AlTaO4 in #115 by SevenNet-l3i5 (machine-learned potential) -> volume 10.1 Å³/atom; vs lab value: AlTaO4 (C2/m): volume 11.73 Å³/atom (diffraction)
La3Sb5O12 in #217 by GGA-PBEsol -> volume 17.1 Å³/atom
Zn6S2Se3Te in #8 by PET-OMat-S (machine-learned potential) -> volume 23.3 Å³/atom
Nd2TiAlO6 in #123 by GGA-PBE (remark: not the ground state) -> volume 11.5 Å³/atom
Sb4Se3Te3 in #31 by PET-MAD-S 1.6+D3(BJ) (machine-learned potential) -> volume 30.6 Å³/atom
HfC in #194 by GGA-PBE -> volume 14.9 Å³/atom
CrWN2 in P-3m1, -2% uniaxial strain along [0001] by SevenNet-l3i5 (machine-learned potential) -> volume 9.1 Å³/atom
ZrSe2 in #164 by r2SCAN+rVV10 -> volume 25.7 Å³/atom